Simulation summary

lithium mercury oxide LiHg3O2 (R-3m) by DFT (LDA) -> volume 17 Å³/atom
F3 N3 Ni2 Ti2 (R3) by DFT (PBE) -> volume 11 Å³/atom
HfTa2Nb2C5 (Imm2), +3% biaxial strain in the (001) plane by DFT (PBE) -> volume 12 Å³/atom
B2 Ba2 Hg1 O6 (R-3m), under 5 GPa by DFT (PBE) -> volume 14 Å³/atom
Ge2 Se1 Sn4 Te5 (P3m1), -3% (0001) biaxial strain by DFT (PBE) -> volume 30 Å³/atom
scandium aluminum oxide ScAlO3 (R32) by PET-OMAD-S (machine-learned potential) -> volume 10 Å³/atom; vs expt.: ScAlO3 (Pnma): volume 9.30 Å³/atom (293 K, diffraction)
B82 Ni2In by DFT (PBEsol) -> volume 13 Å³/atom; vs expt.: volume 13.56 Å³/atom (diffraction)
half-Heusler NiMnSb (F-43m), at 10 GPa by DFT (PBEsol) -> volume 15 Å³/atom; vs expt.: NiMnSb (F-43m) at ambient pressure: volume 17.35 Å³/atom (diffraction)
lanthanum yttrium aluminum oxide LaYAl2O6 (P-3m1) by SevenNet-0 (machine-learned potential) -> volume 13 Å³/atom
Ag10Cu2Sn3Sb (Pm), -0.8% uniaxial strain along [010] by DFT (PBE) -> volume 19 Å³/atom
TiSiC2 (Cm), +0.8% biaxial strain in the (001) plane by PET-OMat-S (machine-learned potential) -> volume 12 Å³/atom
V-Fe-Ni compound V6FeNi (Pm-3) by MS2 -> volume 12 Å³/atom
tetragonal LaOF (P4/nmm) by PW91 -> volume 16 Å³/atom; vs expt.: volume 16.32 Å³/atom (diffraction)
yttrium tantalum carbide YTaC2 (R-3m) by DFT (PBE) -> volume 13 Å³/atom
potassium silver bromide KAgBr2 (P-3m1), +1.5% (0001) biaxial strain by PBE+D3(BJ) -> volume 29 Å³/atom
Cd2SSe (Pmc21), Pmc21 order with 67% unlike pairs by PET-MAD-S 1.6 (machine-learned potential) -> volume 27 Å³/atom
SnSiGe2 (R3m) by DFT (PBEsol) -> volume 25 Å³/atom
Ge3 N8 Si3 (Imm2), -1.5% (001) biaxial strain by DFT (LDA) -> volume 9 Å³/atom
B1 TaC, uniaxially strained by +1% along [111] by PET-MAD-S 1.6 (machine-learned potential) -> volume 11 Å³/atom; vs expt.: unstrained TaC (Fm-3m): volume 11.04 Å³/atom (diffraction)
C1 Li6 Se1 (P-6m2), under 12 GPa by PET-OMAD-S (machine-learned potential) -> volume 11 Å³/atom
Ni-Mo compound NiMo2 (Fm-3m) by DFT (r2SCAN) -> volume 16 Å³/atom
Sn2Ge5Si5 (P3m1) by DFT (r2SCAN) -> volume 24 Å³/atom
barium titanium tin oxide Ba2TiSnO6 (P4/mmm), -1% (001) biaxial strain by MACE-MPA-0 (machine-learned potential) -> volume 14 Å³/atom
Mg1 Se1 Te2 Zn2 (Imm2) by DFT (PBEsol) -> volume 28 Å³/atom